Calculated properties

With DFT-r2SCAN, we obtain for monoclinic gallium aluminum selenide Ga₃Al₇Se₁₅ (Cc) an E_form of -0.91 eV/atom. With HSEsol, we obtain for orthorhombic MgSeO₄ (magnesium selenate) (Imma) an E_form of -1.47 eV/atom. Measurements on MgSeO4 (phase not stated) find a formation enthalpy of -968.51 kJ/mol (298 K). Calculations on KInThCl6 (P-62c) with r2SCAN+rVV10 yield an E_form of -2.19 eV/atom. Calculations on orthorhombic Cu₂Si₂As₃P (Cmm2) with DFT-r2SCAN yield an E_form of -0.11 eV/atom. With r2SCAN0, we obtain for monoclinic HoGeF₇ (P2₁/c) an E_form of -3.61 eV/atom. With DFT-r2SCAN, we obtain for cubic titanium nickel phosphide Ti₃Ni₂₀P₆ (Fm3̄m) an E_form of -0.52 eV/atom. Calculations on orthorhombic Li₂Si₂O₅ (lithium disilicate) (Ccc2) with DFT-r2SCAN yield an E_form of -2.83 eV/atom. Measurements on it find a formation enthalpy of -2560 kJ/mol (powder, 298.15 K, hydrofluoric acid solution calorimetry). With DFT-r2SCAN, we obtain for cubic barium carbide Ba₂C₃ (I4̄3d) an E_form of -0.09 eV/atom. With DFT-r2SCAN, we obtain for trigonal ScTi₂Ru₃ intermetallic (P3̄m1) an E_form of -0.76 eV/atom. With r2SCAN+U, we obtain for rhombohedral ZnNi(BO₃)₂ (R3̄) an E_form of -1.84 eV/atom. With DFT-r2SCAN, we obtain for hexagonal Mg₃N₂ (magnesium nitride) (P6₃/mmc) an E_form of -0.85 eV/atom. Measurements on Mg3N2 (Ia-3) find a formation enthalpy of -110.24 kcal/mol (298.15 K). With r2SCAN+U, we obtain for monoclinic CrHfSbO₆ (P2₁/c) an E_form of -2.59 eV/atom. With r2SCANh, we obtain for orthorhombic lutetium tungsten oxide Lu₂W₂O₉ (Cmce) an E_form of -2.87 eV/atom. Calculations on trigonal barium strontium beryllium silicide BaSr₃Be₄Si₄ (P3̄m1) with DFT-r2SCAN yield an E_form of -0.30 eV/atom. With r2SCAN+rVV10, we obtain for delafossite YCuO2 (R-3m) an E_form of -2.61 eV/atom. Calculations on tetragonal barium tantalum oxide Ba₂TaO₄ (I4/mmm) with DFT-r2SCAN yield an E_form of -3.05 eV/atom. Calculations on tetragonal platinum iridium oxide Pt₂IrO₆ (P4₂/mnm) with DFT-r2SCAN yield an E_form of -0.70 eV/atom. Calculations on Ir9Si5 (P-3m1) with DFT-r2SCAN yield an E_form of -0.59 eV/atom. Calculations on tetragonal Li₃Mg₄Ti₂Nb₃Ag₆Sn₂ (P4/mmm) with DFT-r2SCAN yield an E_form of -0.20 eV/atom. Calculations on rhombohedral Zr₃Mn₂Co₆GeSb₄ (R3m) with DFT-r2SCAN yield an E_form of -0.47 eV/atom. Calculations on ScTiNbB6 (P-6m2) with DFT-r2SCAN yield an E_form of -0.99 eV/atom. With DFT-r2SCAN, we obtain for NaCaCu2H6 (P4/mmm) an E_form of -0.25 eV/atom. With DFT-HSE06, we obtain for monoclinic MoB₂O₆ (C2) an E_form of -2.16 eV/atom. With DFT-r2SCAN, we obtain for Li4NbO4 (I4/m) an E_form of -2.31 eV/atom. Calculations on tetragonal potassium strontium telluride K₃SrTe (P4/nmm) with DFT-r2SCAN yield an E_form of -0.76 eV/atom. With DFT-r2SCAN, we obtain for trigonal KZnGaSi₃As₂Se (P3m1) an E_form of -0.42 eV/atom. Calculations on BePdO2 (P42/mmc) with DFT-r2SCAN yield an E_form of -1.70 eV/atom. With DFT-r2SCAN, we obtain for ThSe (Fm-3m) an E_form of -1.72 eV/atom. Calculations on NaAu2Tl (Cmcm) with DFT-r2SCAN yield an E_form of -0.20 eV/atom. Calculations on monoclinic HfGeTe₄ (P2₁/m) (treated as non-magnetic) with rev-vdW-DF2 yield an E_form of -0.43 eV/atom. With DFT-r2SCAN, we obtain for trigonal TiFe₄Co₂Al₂Si₃ (P3̄m1) an E_form of -0.43 eV/atom. With DFT-r2SCAN, we obtain for monoclinic Fe₇Ni₃ intermetallic (C2/m) an E_form of -0.04 eV/atom.